Calculations on BaLa2In2Se7 (Pbam) with AM05 yield a lattice parameter along the a axis of 12.076 angstrom, a b-axis lattice constant of 12.852 angstrom and a c of 4.189 angstrom.
Calculations on cubic Laves phase GdFe2 with optB86b-vdW yield a lattice parameter along the a axis of 7.212 angstrom. In experiments on it, a = 7.43 Å (MgCu2 type, powder, X-ray diffraction).
Calculations on D03 trimanganese silicide with PBE+D3 yield a lattice parameter along the a axis of 5.568 angstrom. Experimentally, it has a = 5.722 Å (diffraction).
Calculations on calcite-type vanadium(III) borate with revPBE+D3 yield a lattice parameter along the a axis of 4.625 angstrom and a c of 14.486 angstrom. In experiments on it, a = 4.573, c = 14.32 Å (diffraction).
Calculations on scheelite-type strontium tungsten oxide with revPBE yield a lattice parameter along the a axis of 5.550 angstrom and a c of 12.351 angstrom. When it is measured, a = 5.417, c = 11.951 Å (scheelite).
Calculations on cubic Laves phase lanthanum dialuminide (Fd-3m) with vdW-DF3-opt2 yield a lattice parameter along the a axis of 8.091 angstrom. Measurements on it find a = 8.18 Å (C15 (Cu2Mg type), diffraction).
Calculations on B20 PtAl (P213) with RPBE yield a lattice parameter along the a axis of 4.944 angstrom. When it is measured, a = 4.866 Å (FeSi type).
Calculations on spinel iron(II) orthogermanate with vdW-DF2 yield a lattice parameter along the a axis of 8.626 angstrom. Measurements on it find a = 8.411 Å (spinel, normal spinel).
With B3LYP, we obtain for B2 MgAg (Pm-3m) a lattice parameter along the a axis of 3.359 angstrom. In experiments on it, a = 3.32 Å (B2).
With vdW-DF2, we obtain for Y3Fe5O12 (Ia-3d) a lattice parameter along the a axis of 12.620 angstrom. Experiment gives Y3Fe5O12 (Ia-3d) a = 12.376 Å.
Calculations on BeI2 (beryllium diiodide) (I41/acd) with revTPSS (remark: it relaxed far from the starting structure) yield a lattice parameter along the a axis of 13.225 angstrom and a c of 21.229 angstrom. As measured, it has a = 12.19, c = 21.325 Å (diffraction).
Calculations on Heusler Fe2MnSi with revPBE yield a lattice parameter along the a axis of 5.621 angstrom. In experiments on it, a = 5.663 Å (L2_1 full Heusler, 300 K, powder XRD).
Calculations on LaFe4Sb12 (Im-3) with r2SCAN+D3 yield a lattice parameter along the a axis of 9.108 angstrom. Measurements on it find a = 9.139 Å (filled skutterudite).
With r²SCAN, we obtain for Na2Ti2As2O (I4/mmm) a lattice parameter along the a axis of 4.063 angstrom and a c of 15.180 angstrom. In experiments on Na2Ti2As2O (I4/mmm), a = 4.07, c = 15.288 Å.
Calculations on CdSb (cadmium monoantimonide) (Pbca) with r²SCAN yield a lattice parameter along the a axis of 6.556 angstrom, a b-axis lattice constant of 8.310 angstrom and a c of 8.647 angstrom. As measured, it has a = 6.47 Å (300 K, on the paper's own axes).
With RPBE, we obtain for fluorite TbO2 (Fm-3m) (4f electrons in the valence) a lattice parameter along the a axis of 5.367 angstrom. Measurements on it find a = 5.213 Å (fluorite, 298 K).
With r2SCAN+rVV10, we obtain for CoCO3 (cobaltous carbonate) (R-3c) a lattice parameter along the a axis of 4.644 angstrom and a c of 14.675 angstrom. Experimentally, CoCO3 (R-3c) has a = 4.658, c = 14.958 Å (calcite type (cobalticalcite), 299 K, X-ray diffraction).
With rVV10, we obtain for Ba2CuTeO6 (C2/m) a lattice parameter along the a axis of 10.501 angstrom, a b-axis lattice constant of 5.767 angstrom, a c of 10.278 angstrom and a ∠(a, c) of 106.85 degrees.
Calculations on defect chalcopyrite HgIn2Te4 with r²SCAN yield a lattice parameter along the a axis of 6.353 angstrom and a c of 12.573 angstrom. Experimentally, it has a = 6.186, c = 12.37 Å (defect chalcopyrite, 298 K, structure assignment uncertain).
With GGA-PBE, we obtain for BaZnF4 (Cmc21) a lattice parameter along the a axis of 4.229 angstrom, a b-axis lattice constant of 14.937 angstrom and a c of 5.951 angstrom. As measured, BaZnF4 (Cmc21) has a = 4.191, b = 14.513, c = 5.835 Å (10 K, synchrotron powder diffraction, on the paper's own axes).
With rVV10, we obtain for cubic Laves phase yttrium dialuminide a lattice parameter along the a axis of 7.867 angstrom. Experiment gives it a = 7.86 Å (MgCu2 type (C15)).
Calculations on Sc5Si3 (P63/mcm) with rVV10 yield a lattice parameter along the a axis of 7.898 angstrom and a c of 5.827 angstrom. In experiments on it, a = 7.861, c = 5.812 Å (Mn5Si3 type).
Calculations on Pt2B (P63/mmc) with RPBE yield a lattice parameter along the a axis of 2.959 angstrom and a c of 10.467 angstrom.
Calculations on zincblende zinc telluride with B3LYP yield a lattice parameter along the a axis of 6.250 angstrom. Experimentally, it has a = 6.101 Å (powder, X-ray diffraction).